{"formula": "ZrHfCs4I12", "sg": "R-3m, #166", "xc": "PET-OMat-S+D3(BJ) (machine-learned potential)", "volume [Å³/atom]": 43.5}
{"formula": "Al2In4B2Sb7As", "sg": "Amm2, #38", "xc": "PBEsol", "volume [Å³/atom]": 28.2}
{"formula": "ReMo2TiS8", "sg": "Pmm2, #25", "xc": "r²SCAN+D3(BJ)", "volume [Å³/atom]": 17.8}
{"formula": "6R-PbI2", "measured": "volume 41.84 Å³/atom (diffraction)", "xc": "revPBE+D3(BJ)", "volume [Å³/atom]": 41.3}
{"formula": "PbSe", "sg": "Cmcm", "measured": "PbSe (Fm-3m): volume 28.71 Å³/atom (diffraction)", "xc": "rev-vdW-DF2", "volume [Å³/atom]": 28.7}
{"formula": "SbVO4", "sg": "I-4m2", "xc": "PET-OMat-S (machine-learned potential)", "remark": "not the ground state", "volume [Å³/atom]": 12.9}
{"formula": "Bi2OS2", "sg": "P4/nmm, #129", "xc": "r²SCAN+D3(BJ)", "volume [Å³/atom]": 21.7}
{"formula": "ilmenite-type NaNbO3", "sg": "R-3", "measured": "volume 12.83 Å³/atom (diffraction)", "xc": "PBE", "volume [Å³/atom]": 13.3}
{"formula": "PdPtGe", "sg": "P-62m, #189", "xc": "PBEsol", "volume [Å³/atom]": 15.1}
{"formula": "SnPb5O8", "sg": "P42212", "xc": "PBEsol", "volume [Å³/atom]": 18.0}
{"formula": "LaSrI4", "sg": "C2/c, #15", "measured": "volume 38.87 Å³/atom (diffraction)", "xc": "PBE", "volume [Å³/atom]": 40.3}
{"formula": "AlAs", "measured": "volume 22.67 Å³/atom (diffraction)", "xc": "RPBE", "volume [Å³/atom]": 24.1}